DFT results

At the PBEsol level, Ta6CN2 (P312) shows a speed of sound (longitudinal, polycrystalline) of 5.717 km s⁻¹, a S-wave velocity of the polycrystalline material of 3.199 km s⁻¹ and an elastic Debye temperature θ_D of 448.2 K.

At the PBE level, La2HfZrO7 (Imma) shows a speed of sound (longitudinal, polycrystalline) of 6.298 km s⁻¹, a S-wave velocity of the polycrystalline material of 3.522 km s⁻¹ and an elastic Debye temperature θ_D of 478.8 K.

According to MACE-MPA-0 (machine-learned potential), Ta (Im-3m) has a speed of sound (longitudinal, polycrystalline) of 3.888 km s⁻¹, a S-wave velocity of the polycrystalline material of 1.444 km s⁻¹ and an elastic Debye temperature θ_D of 185.2 K. Measurements on Ta (Im-3m) find a longitudinal speed of sound of 4.16 km/s (polycrystal), a transverse speed of sound of 2.03 km/s and a Debye temperature of 240 K (calorimetric, limit at 0 K).

According to LDA, inverse perovskite Ca3SnO (remark: doubtful) has a speed of sound (longitudinal, polycrystalline) of 5.841 km s⁻¹, a S-wave velocity of the polycrystalline material of 3.651 km s⁻¹ and an elastic Debye temperature θ_D of 434.3 K.

According to PBEsol, 3C-aluminium nitride has a speed of sound (longitudinal, polycrystalline) of 10.51 km s⁻¹, a S-wave velocity of the polycrystalline material of 6.048 km s⁻¹ and an elastic Debye temperature θ_D of 913.6 K. Experiment gives AlN (P63mc) a longitudinal speed of sound of 10.4 km/s and a transverse speed of sound of 6360 m/s. Experiment gives AlN (wurtzite, P63mc) a Debye temperature of 1150 K.

According to WC, perovskite barium metastannate has a speed of sound (longitudinal, polycrystalline) of 6.267 km s⁻¹, a S-wave velocity of the polycrystalline material of 3.754 km s⁻¹ and an elastic Debye temperature θ_D of 508.8 K. When it is measured, the longitudinal speed of sound is 6373 m/s (cubic, ceramic, about 95% dense, ultrasonic pulse-echo), the transverse speed of sound is 3814 m/s (cubic, ceramic, about 95% dense, ultrasonic pulse-echo) and the Debye temperature is 497 K (cubic, single crystal, calorimetric, undoped, flux-grown, specific heat).

At the PBE level, Pd (Fm-3m) shows a speed of sound (longitudinal, polycrystalline) of 4.331 km s⁻¹, a S-wave velocity of the polycrystalline material of 1.826 km s⁻¹ and an elastic Debye temperature θ_D of 247.9 K. In the lab, it shows a longitudinal speed of sound of 4540 m/s, or 4.54 km/s (fcc, 293 K), a transverse speed of sound of 1900 m/s (fcc) and a Debye temperature of 283 K (calorimetric, low-temperature specific heat).

At the PBEsol level, Mn2CoAu (P4/mmm) (remark: not the ground state) shows a speed of sound (longitudinal, polycrystalline) of 4.691 km s⁻¹, a S-wave velocity of the polycrystalline material of 2.344 km s⁻¹ and an elastic Debye temperature θ_D of 328.8 K.